Simulation summary

[rev-vdW-DF2] HfPtSe2Te2 (P-3m1, trigonal): average DOS within approximately ±0.2 eV of the Fermi level = 0.224 states/eV per atom
[HSE06] LaRuGe (P4/nmm): average DOS within approximately ±0.2 eV of the Fermi level = 0.684 states/eV per atom
[rMS-RPBEl] AuNdO2 (R-3m, rhombohedral): average DOS within approximately ±0.2 eV of the Fermi level = 1.095 states/eV per atom, average electron speed at the Fermi level = 0.437 10⁵ m/s, spin polarisation near the Fermi level = 97.64 %, maximum site-projected spin moment = 2.703 Bohr magnetons
[r2SCAN] La2Sc2In2O (I4/mmm, tetragonal) (remark: doubtful: the average over energy may be far from the value at the Fermi level itself, and can even change the other way): average DOS within approximately ±0.2 eV of the Fermi level = 0.454 states/eV per atom
[r2SCAN] Y4Ag2ZnGa (R-3m, rhombohedral): average DOS within approximately ±0.2 eV of the Fermi level = 0.643 states/eV per atom, arithmetic mean of the Voigt and Reuss shear moduli = 32.25 GPa, Young's modulus (Voigt–Reuss–Hill average) = 83.94 GPa, elastic constant C11 = 118.9 GPa, elastic constant C12 = 49.61 GPa, elastic constant C13 = 43.83 GPa
[HSE06] Ca2Ir3As4 (P4mm, tetragonal), +1.5% uniaxial deformation along [001] (remark: doubtful): average DOS within approximately ±0.2 eV of the Fermi level = 0.269 states/eV per atom
[LDA] Ni3Mo2Al (P4/mmm, tetragonal): average DOS within approximately ±0.2 eV of the Fermi level = 0.825 states/eV per atom
[PBEsol] TaW3C2N2 (Cm): average DOS within approximately ±0.2 eV of the Fermi level = 0.220 states/eV per atom
[N12] TaNb2Cr4Mo (Pmmm): average DOS within approximately ±0.2 eV of the Fermi level = 0.689 states/eV per atom
[optB88-vdW] Pd2PtC2 (C2, monoclinic), (010) plane strained biaxially by -3%: average DOS within approximately ±0.2 eV of the Fermi level = 0.421 states/eV per atom
[PBEsol] Au3Mg (I4/mmm, tetragonal), +1% uniaxial deformation along [001]: average DOS within approximately ±0.2 eV of the Fermi level = 0.301 states/eV per atom, average electron speed at the Fermi level = 11.15 10⁵ m/s, strain energy = 0.299 meV atom⁻¹, σ (uniaxial, tension positive) = 0.619 GPa
[LDA] Mn3N2 (I4/mmm, tetragonal) (remark: not the ground state): average DOS within approximately ±0.2 eV of the Fermi level = 0.840 states/eV per atom, spin polarisation near the Fermi level = -2.88 %, maximum site-projected spin moment = 2.514 Bohr magnetons, MAE per atom (> 0 for easy axis) = -0.156 meV atom⁻¹, MAE density (easy axis if positive) = -2.696 MJ/m³, orbital moment of the most magnetic element = 0.006 Bohr magnetons; vs lab value: ordered moment 3.4 μB (for Mn, 11 K, neutron powder diffraction)
[SCAN] KLaTa2O6 (Fm-3m, cubic): average DOS within approximately ±0.2 eV of the Fermi level = 0.282 states/eV per atom
[r2SCAN] AgF2 (Cmce): average DOS within approximately ±0.2 eV of the Fermi level = 0.551 states/eV per atom
[HSE06] Sr4AuHg3 (Pmm2, orthorhombic): average DOS within approximately ±0.2 eV of the Fermi level = 0.637 states/eV per atom
[PBEsol] Ba2SnP2 (Immm, orthorhombic): average DOS within approximately ±0.2 eV of the Fermi level = 0.235 states/eV per atom
[r2SCAN] HfNiSi3 (P2/m, monoclinic), (100) plane strained biaxially by +1.6%: average DOS within approximately ±0.2 eV of the Fermi level = 0.186 states/eV per atom, strain energy = 7.842 meV atom⁻¹, mean in-plane stress σ∥ (positive = tensile) = 5.232 GPa
[TASK] Hf2VPb (P4/mmm): average DOS within approximately ±0.2 eV of the Fermi level = 0.632 states/eV per atom, average electron speed at the Fermi level = 3.856 10⁵ m/s
[N12] AgAu2Pb (Cmc2_1, orthorhombic), (100) plane strained biaxially by -2.25% (remark: doubtful): average DOS within approximately ±0.2 eV of the Fermi level = 0.391 states/eV per atom
[PBEsol] V6WFe (Amm2, orthorhombic), (001) plane strained biaxially by +0.5%: average DOS within approximately ±0.2 eV of the Fermi level = 1.063 states/eV per atom, strain energy = 0.507 meV atom⁻¹, mean in-plane stress σ∥ (positive = tensile) = 1.331 GPa
[HSE06] Fe2Pd2Ni5 (C2/m, monoclinic), (010) plane strained biaxially by +1.5%: average DOS within approximately ±0.2 eV of the Fermi level = 0.340 states/eV per atom, spin polarisation near the Fermi level = -40.85 %, maximum site-projected spin moment = 3.473 Bohr magnetons
[TASK] RhCuO3 (C2/m), on the lattice of CoCuO3 (remark: doubtful: the average over energy may be far from the value at the Fermi level itself, and can even change the other way): average DOS within approximately ±0.2 eV of the Fermi level = 0.564 states/eV per atom
[r²SCAN+SOC] Ir3Ge (Pm-3m, cubic), fixed Ni3Ge cell: average DOS within approximately ±0.2 eV of the Fermi level = 0.725 states/eV per atom
[optB88-vdW] RbAuF4 (P4/mmm, tetragonal): average DOS within approximately ±0.2 eV of the Fermi level = 0.162 states/eV per atom